{"formula": "Ag2TeCl6", "sg": "R-3", "xc": "LC-ωPBE", "calculated smallest valence-to-conduction band gap at the same k-point [eV]": 8.138}
{"formula": "Na2ScAsSe2S2", "sg": "P2/m", "xc": "MS2", "calculated smallest valence-to-conduction band gap at the same k-point [eV]": 1.813}
{"formula": "Ag3KRb2Sb2", "sg": "R-3m", "case": "(10-10) in-plane biaxial strain of -2%", "xc": "HSE06 hybrid DFT", "calculated smallest valence-to-conduction band gap at the same k-point [eV]": 1.799}
{"formula": "C14H8Se2", "sg": "P2_1/c", "case": "(100) in-plane biaxial strain of +2%", "xc": "GW (G₀W₀@r2SCAN)", "calculated smallest valence-to-conduction band gap at the same k-point [eV]": 4.263}
{"formula": "InSiGe2C3N", "sg": "Pm", "case": "with the lattice vectors of GaSiGe2C3N", "xc": "DFT-LDA", "calculated smallest valence-to-conduction band gap at the same k-point [eV]": 2.837}
{"formula": "hafnium triselenide", "sg": "Cmcm", "case": "(010) in-plane biaxial strain of +1%", "xc": "rev-vdW-DF2", "remark": "doubtful: the gap is so narrow that the bands may be crossed or inverted", "calculated smallest valence-to-conduction band gap at the same k-point [eV]": 0.451}
{"formula": "Hf3PtS2Se6", "sg": "P2/m", "xc": "HSE06+D3", "calculated smallest valence-to-conduction band gap at the same k-point [eV]": 0.925}
{"formula": "chalcopyrite copper indium diselenide", "sg": "I-42d", "case": "shear strain of +1.8% between the [001] and [100] directions", "measured": "unstrained CuInSe2 (chalcopyrite, I-42d): band gap 1.04 eV (single crystal, 300 K, spectroscopic ellipsometry)", "xc": "HSE06 hybrid DFT", "calculated smallest valence-to-conduction band gap at the same k-point [eV]": 0.743}
{"formula": "GeIBr2", "sg": "C2/m", "case": "P = 3 GPa", "xc": "HSE06+D3", "calculated smallest valence-to-conduction band gap at the same k-point [eV]": 3.206, "hole effective mass (harmonic mean over directions) [m0]": 1.599}
{"formula": "IrLiSe2", "sg": "P-3m1", "case": "P = 4 GPa", "xc": "r2SCANh", "calculated smallest valence-to-conduction band gap at the same k-point [eV]": 1.673}
{"formula": "β-lithium orthotantalate", "case": "P = 2.5 GPa", "measured": "Li3TaO4 (C2/c) at ambient pressure: smallest direct gap 4.85 eV (diffuse reflectance)", "xc": "HSE06 hybrid DFT", "calculated smallest valence-to-conduction band gap at the same k-point [eV]": 6.203}
{"formula": "Hf2Ni2AlAs", "sg": "I-42d", "case": "+2% uniaxial strain along [001]", "xc": "r2SCAN meta-GGA", "calculated smallest valence-to-conduction band gap at the same k-point [eV]": 0.677}
{"formula": "SrNbNO2", "sg": "P4mm", "measured": "SrNbNO2 (alloy, I4/mcm): band gap 1.9 eV (optical absorption edge)", "xc": "HSE06 hybrid DFT", "calculated smallest valence-to-conduction band gap at the same k-point [eV]": 3.516, "relative energy vs. the Ima2 polymorph [meV atom⁻¹]": 16.96}
{"formula": "CsLiTeBr4Cl2", "sg": "C2", "xc": "evGW0@r2SCAN", "calculated smallest valence-to-conduction band gap at the same k-point [eV]": 4.799}
{"formula": "niobium pentaiodide", "sg": "P-1", "case": "P = 2 GPa", "xc": "HSE06+D3(BJ)", "calculated smallest valence-to-conduction band gap at the same k-point [eV]": 1.197, "hole effective mass (harmonic mean over directions) [m0]": 0.492}
{"formula": "ScSb3Se4TeS", "sg": "Pm", "case": "P = 3 GPa", "xc": "DFT-LDA", "remark": "doubtful: the gap is so narrow that the bands may be crossed or inverted", "calculated smallest valence-to-conduction band gap at the same k-point [eV]": 0.387}